DFT results

We ran HSEsol on Cd2 P1 S6 Sb1 (Cm) and found that its computed minimum direct band gap is 2.421 eV. When the (010) surface of Ta2O5 (Cmmm) (13.0 Å film) is calculated with HSE06@PBE, the computed minimum direct band gap is 3.872 eV. As measured, bulk Ta2O5 (Amm2) has a band gap of 4.0 eV (powder, diffuse reflectance). We ran HSE06@PBE on the (101) surface of tetragonal TlInTe2 (I4/mcm) (10.9 Å film) and found that its computed minimum direct band gap is 1.715 eV. We ran hybrid DFT (HSE06) on C40 CrSi2 and found that its computed minimum direct band gap is 1.593 eV. When CrSi2 (P6222) is measured, the smallest direct gap is 0.67 eV (optical absorption). We ran hybrid DFT (HSE06) on Cd1 S3 Zn2 (I-4m2) and found that its computed minimum direct band gap is 2.674 eV. When the Mg1 O4 Zn3 (11-20) surface (R3m) (8.1 Å film) is calculated with HSEsol, the computed minimum direct band gap is 3.176 eV. Measurements on Mg0.25Zn0.75O (alloy, wurtzite, P63mc) find a band gap of 3.8 eV (film, 300 K, optical absorption). We ran rev-vdW-DF2 on a sheet of PtSiSe2TeS (Cm) (2 layers) and found that its computed minimum direct band gap is 0.832 eV. When the Al1 Ga1 In2 Sb4 (010) surface (Cm) (4.5 Å film) is calculated with DFT (r2SCAN), the computed minimum direct band gap is 1.651 eV. When an ultrathin sheet of Ga5 In1 Te6 (Cm) (1 layer) is calculated with HSE06@PBE, the computed minimum direct band gap is 2.035 eV. When the (001) surface of NaH (Fm-3m) (21.6 Å film) is calculated with HSE06@PBE, the computed minimum direct band gap is 4.624 eV. We ran r²SCAN+rVV10 on Be1 Cd2 Mg2 Te5 (R3m) and found that its computed minimum direct band gap is 1.814 eV. When the orthorhombic Bi2Se3 (001) surface (Pnma) (11.4 Å film) is calculated with HSE06@PBE, the computed minimum direct band gap is 1.994 eV. As measured, bulk Bi2Se3 (quintuple-layer structure, R-3m) has a band gap of 0.3 eV (ARPES). We ran hybrid DFT (HSE06) on altaite (PbTe) and found that its computed minimum direct band gap is 1.201 eV. Experiment gives it a smallest direct gap of 0.32 eV (rocksalt, 300 K, direct). We ran hybrid DFT (HSE06) on the As2 In3 P1 (010) surface (Imm2) (19.0 Å film) and found that its computed minimum direct band gap is 1.398 eV. Experimentally, bulk As2 In3 P1 (alloy, F-43m) has a band gap of 0.7 eV (0 K, transmission edge and photoluminescence). We ran PBE0@PBE on the Te1 Zn1 (110) surface (F-43m) (13.0 Å film) and found that its computed minimum direct band gap is 3.287 eV. In the lab, bulk Te1 Zn1 (cubic, F-43m) shows a band gap of 2.26 eV (300 K). We ran HSEsol on a thin (110)-oriented layer of As2 Cd1 Ge1 (about 8 Å thick (on the ordered crystal's own axes)) and found that its computed minimum direct band gap is 1.404 eV. We ran PBE+D3(BJ) on the Br1 Rb1 (110) surface (Pm-3m) (16.8 Å film) and found that its computed minimum direct band gap is 3.937 eV. Experiment gives bulk Br1 Rb1 (rocksalt, Fm-3m) a band gap of 7.4 eV. When the F1 K1 (001) surface (Fm-3m) (21.2 Å film) is calculated with HSE06@PBE, the computed minimum direct band gap is 7.179 eV. In the lab, bulk F1 K1 (Fm-3m) shows a band gap of 10.8 eV. When the (110) surface of Sc2GaAlN4 (P4/mmm) (4.3 Å film) is calculated with DFT-PBEsol, the computed minimum direct band gap is 0.459 eV. We ran r²SCAN+D3(BJ) on Ga3Sb2P (Imm2) and found that its computed minimum direct band gap is 0.591 eV. When the zincblende InP (110) surface (F-43m) (8.3 Å film) is calculated with PW91, the computed minimum direct band gap is 1.286 eV. In the lab, bulk InP (cubic (-43m), F-43m) shows a band gap of 1.35 eV. We ran HSE06@PBE on SnGePI (Pmn21) and found that its computed minimum direct band gap is 1.409 eV. We ran DFT (LDA) on the (110) surface of chalcopyrite AgGaS2 (I-42d) (4.0 Å film) and found that its computed minimum direct band gap is 2.615 eV. In the lab, bulk AgGaS2 (chalcopyrite, I-42d) shows a band gap of 2.75 eV. When an ultrathin sheet of Mo1 S1 Se1 (P-3m1) (1 layer) is calculated with DFT (LDA), the computed minimum direct band gap is 1.679 eV.